We ran PBE+U on Ir₃EuGe₇ (#167) and found that its lattice constant a is 7.991 Å and its cell length c is 21.08 Å. Experiment gives it a = 7.884, c = 20.758 Å (X-ray powder diffraction).

When SnNiMn₅Ge (#38) is calculated with DFT-PBE, the lattice constant a is 4.208 Å, the lattice parameter b is 5.331 Å, the cell length c is 9.214 Å, the D_calc is 8.430 g/cc and the average distance from each atom to its closest neighbor is 2.506 Å.

We ran DFT-PBEsol on LiNbO3-type ZnSnO3 (R3c) and found that its lattice constant a is 5.286 Å, its cell length c is 14.03 Å, its D_calc is 6.812 g/cc and its average distance from each atom to its closest neighbor is 2.009 Å. When it is measured, a = 5.262, c = 14.003 Å (powder).

We ran DFT (r2SCAN) on Tl₂Cs₂Br₃Cl₃ (#42) (-0.8% uniaxial strain parallel to [010]) and found that its lattice constant a is 11.20 Å, its lattice parameter b is 11.58 Å, its cell length c is 11.46 Å, its D_calc is 4.561 g/cc, its average distance from each atom to its closest neighbor is 2.961 Å and its min. Cl–1NN distance is 2.625 Å.

We ran DFT-PBE on A-type Y2O3 (P-3m1) and found that its lattice constant a is 3.670 Å, its cell length c is 5.898 Å, its D_calc is 5.451 g/cc, its average distance from each atom to its closest neighbor is 2.280 Å and its shortest distance between yttrium and a neighbouring atom is 2.205 Å. When Y2O3 (cubic, Ia-3) is measured, the density is 5.03 g/cm³ (X-ray density).

We ran PBE+U on Fe₇La₂Ba₄O₁₅ (#65) and found that its lattice constant a is 4.081 Å, its lattice parameter b is 51.50 Å and its cell length c is 3.975 Å.

When Au₂Rb₂I₅Cl (#8) ((100) plane strained biaxially by -3%) is calculated with DFT (r2SCAN), the lattice constant a is 13.61 Å, the lattice parameter b is 7.794 Å, the cell length c is 8.371 Å, the D_calc is 5.388 g/cc, the average distance from each atom to its closest neighbor is 2.766 Å and the min. Cl–1NN distance is 2.357 Å.

When MgCd2ZnO4 (P3m1) (-1% biaxial strain in the (11-20) plane) is calculated with DFT-PBE, the lattice constant a is 3.425 Å, the cell length c is 11.27 Å, the D_calc is 5.428 g/cc, the average distance from each atom to its closest neighbor is 2.040 Å, the min. Mg–1NN distance is 1.958 Å and the longest Mg–neighbour distance in the first coordination sphere is 2.063 Å.

When Cr₂SrP₂ (#66) is calculated with DFT-PBE, the lattice constant a is 10.83 Å, the lattice parameter b is 10.88 Å and the cell length c is 6.186 Å.

When In₂Ca (#194) is calculated with DFT (r2SCAN), the lattice constant a is 4.904 Å, the cell length c is 7.811 Å, the D_calc is 5.507 g/cc, the average distance from each atom to its closest neighbor is 3.035 Å, the min. Ca–1NN distance is 3.235 Å and the longest Ca–neighbour distance in the first coordination sphere is 3.905 Å. When it is measured, a = 4.9, c = 7.75 Å (In2Ca type).

We ran DFT (r2SCAN) on MnP-type RhGe (+2.4% uniaxial strain parallel to [100]) and found that its lattice constant a is 5.796 Å, its lattice parameter b is 3.251 Å, its cell length c is 6.437 Å, its D_calc is 9.612 g/cc, its average distance from each atom to its closest neighbor is 2.480 Å and its min. Ge–1NN distance is 2.480 Å. In the lab, RhGe (orthorhombic MnP-type, Pnma) shows a = 5.704, b = 3.215, c = 6.504 Å (Pnma setting, single crystal X-ray diffraction, on the paper's own axes). In the lab, unstrained RhGe (Pnma) shows a density of 9.8 g/cm³.

When Pb₇S₆Se (#12) (+2% uniaxial strain parallel to [001]) is calculated with DFT (r2SCAN), the lattice constant a is 18.45 Å, the lattice parameter b is 4.217 Å, the cell length c is 10.60 Å, the D_calc is 7.502 g/cc, the average distance from each atom to its closest neighbor is 2.992 Å and the min. Pb–1NN distance is 2.985 Å.

When B27 FeB ((100) plane strained biaxially by +2.4%) is calculated with DFT-PBE, the lattice constant a is 5.257 Å, the lattice parameter b is 3.019 Å, the cell length c is 4.090 Å, the D_calc is 6.821 g/cc, the average distance from each atom to its closest neighbor is 1.979 Å and the min. Fe–1NN distance is 2.131 Å. When FeB (Pnma) is measured, a = 5.501, b = 2.948, c = 4.06 Å (powder X-ray diffraction, on the paper's own axes). When unstrained FeB (Pnma) is measured, the density is 6.71 g/cm³ (X-ray density).

We ran DFT-PBE on GaInSc₂O₆ (#146) (75% unlike-species pairs, R3 ordering) and found that its lattice constant a is 5.330 Å, its cell length c is 14.38 Å, its D_calc is 5.216 g/cc and its average distance from each atom to its closest neighbor is 2.038 Å.

We ran DFT-PBEsol on Ga₆PAs₂Sb₃ (#6) (+1% uniaxial strain parallel to [010]) and found that its lattice constant a is 7.142 Å, its lattice parameter b is 4.187 Å, its cell length c is 10.12 Å, its D_calc is 5.291 g/cc, its average distance from each atom to its closest neighbor is 2.474 Å and its min. P–1NN distance is 2.349 Å.

We ran DFT-PBE on Hf3N2O3 (Cmcm) (at 4 GPa) and found that its lattice constant a is 4.022 Å, its lattice parameter b is 10.46 Å, its cell length c is 10.48 Å, its D_calc is 9.210 g/cc, its average distance from each atom to its closest neighbor is 2.079 Å and its min. Hf–1NN distance is 2.057 Å.

When W₃Nb (#65) ((001) plane strained biaxially by -1.5%) is calculated with DFT-PBEsol, the lattice constant a is 3.126 Å, the lattice parameter b is 4.422 Å, the cell length c is 9.136 Å, the D_calc is 16.95 g/cc, the average distance from each atom to its closest neighbor is 2.708 Å and the min. Nb–1NN distance is 2.708 Å.

We ran DFT (r2SCAN) on Re₄Y₂SiGeC₂ (#38) ((001) plane strained biaxially by -1.2%) and found that its lattice constant a is 7.261 Å, its lattice parameter b is 3.916 Å, its cell length c is 10.97 Å, its D_calc is 11.15 g/cc, its average distance from each atom to its closest neighbor is 2.199 Å and its min. C–1NN distance is 1.934 Å.

When Hf₂LaKSe₆ (#123) is calculated with DFT-PBEsol, the lattice constant a is 5.137 Å, the cell length c is 10.24 Å, the D_calc is 6.200 g/cc and the average distance from each atom to its closest neighbor is 2.762 Å.

We ran DFT-PBEsol on GaAlN2 (P3m1) (-1% uniaxial strain along [0001]) and found that its lattice constant a is 3.153 Å, its cell length c is 15.12 Å, its D_calc is 4.771 g/cc, its average distance from each atom to its closest neighbor is 1.905 Å, its min. N–1NN distance is 1.889 Å and its longest N–neighbour distance in the first coordination sphere is 1.954 Å.

We ran rev-vdW-DF2 on YGe₂SbTe₅ (#156) ((0001) plane strained biaxially by +1.5%) and found that its lattice constant a is 4.340 Å, its cell length c is 17.01 Å, its D_calc is 5.948 g/cc, its average distance from each atom to its closest neighbor is 2.996 Å, its min. Sb–1NN distance is 3.003 Å and its longest Sb–neighbour distance in the first coordination sphere is 3.278 Å.

We ran DFT (r2SCAN) on GeSc₂SeTe₃ (#44) (+0.8% uniaxial strain parallel to [010]) and found that its lattice constant a is 5.772 Å, its lattice parameter b is 5.865 Å, its cell length c is 11.70 Å, its D_calc is 5.237 g/cc, its average distance from each atom to its closest neighbor is 2.794 Å and its min. Ge–1NN distance is 2.820 Å.

When GaInSSe (#187) ((0001) plane strained biaxially by +2%) is calculated with PBE+D3(BJ), the lattice constant a is 3.881 Å, the cell length c is 15.80 Å, the D_calc is 4.763 g/cc, the average distance from each atom to its closest neighbor is 2.529 Å, the min. In–1NN distance is 2.627 Å and the longest In–neighbour distance in the first coordination sphere is 2.783 Å.

When Hf₄SSe₇ (#8) ((100) plane strained biaxially by +1.2%) is calculated with PBE+D3(BJ), the lattice constant a is 24.88 Å, the lattice parameter b is 3.751 Å, the cell length c is 6.479 Å, the D_calc is 7.386 g/cc, the average distance from each atom to its closest neighbor is 2.644 Å and the min. Se–1NN distance is 2.672 Å.

When a sheet of Zr₂Se₃S₃ is calculated with DFT (LDA), the lattice constant a is 3.653 Å, the lattice parameter b is 5.192 Å, the average distance from each atom to its closest neighbor is 2.405 Å, the thickness between the outermost atoms is 6.199 Å, the min. Se–1NN distance is 2.251 Å and the longest Se–neighbour distance in the first coordination sphere is 2.777 Å.

When BiYTe₃ (#160) ((0001) plane strained biaxially by +1.6%) is calculated with PBE+D3(BJ), the lattice constant a is 4.392 Å, the cell length c is 30.33 Å, the D_calc is 6.692 g/cc, the average distance from each atom to its closest neighbor is 3.049 Å, the min. Te–1NN distance is 3.007 Å and the longest Te–neighbour distance in the first coordination sphere is 3.336 Å. When unstrained BiYTe3 (Bi2Te2S type, R-3m) is measured, the density is 6.7 g/cm³ (X-ray density).

We ran DFT (r2SCAN) on NbTa₂VN₄ (#156) (at 6 gigapascals) and found that its lattice constant a is 3.087 Å, its cell length c is 11.73 Å, its D_calc is 9.636 g/cc, its average distance from each atom to its closest neighbor is 1.923 Å, its min. Nb–1NN distance is 1.970 Å and its longest Nb–neighbour distance in the first coordination sphere is 2.104 Å.

We ran DFT-PBE on Al₃In₂CuO₈ (#8) ((001) plane strained biaxially by +0.8%) and found that its lattice constant a is 17.24 Å, its lattice parameter b is 3.296 Å, its cell length c is 5.697 Å, its D_calc is 5.178 g/cc, its average distance from each atom to its closest neighbor is 1.908 Å and its min. In–1NN distance is 2.135 Å.

We ran DFT (r2SCAN) on In₅PAs₄ (#119) (+1.5% uniaxial strain parallel to [110]) and found that its lattice constant a is 4.316 Å, its cell length c is 30.13 Å, its D_calc is 5.355 g/cc, its average distance from each atom to its closest neighbor is 2.626 Å, its min. As–1NN distance is 2.642 Å and its longest As–neighbour distance in the first coordination sphere is 2.644 Å.

We ran DFT-PBE on Ta₂O₅ (#59) ((010) plane strained biaxially by +1.5%) and found that its lattice constant a is 3.928 Å, its lattice parameter b is 12.97 Å, its cell length c is 3.964 Å, its D_calc is 7.270 g/cc, its average distance from each atom to its closest neighbor is 1.910 Å and its min. Ta–1NN distance is 1.851 Å. As measured, unstrained Ta2O5 (phase not stated) has a density of 8.02 g/cm³.

When InScN₂ (#31) is calculated with DFT (r2SCAN), the lattice constant a is 3.502 Å, the lattice parameter b is 6.940 Å, the cell length c is 4.933 Å, the D_calc is 5.202 g/cc, the average distance from each atom to its closest neighbor is 2.113 Å and the min. N–1NN distance is 2.094 Å.

We ran DFT-PBEsol on a sheet of GaTe (uniaxial strain of +1% in the sheet plane, transverse to the shortest primitive vector) and found that its lattice constant a is 4.097 Å, its lattice parameter b is 23.58 Å, its average distance from each atom to its closest neighbor is 2.541 Å, its thickness between the outermost atoms is 5.390 Å, its min. Ga–1NN distance is 2.420 Å and its longest Ga–neighbour distance in the first coordination sphere is 2.682 Å.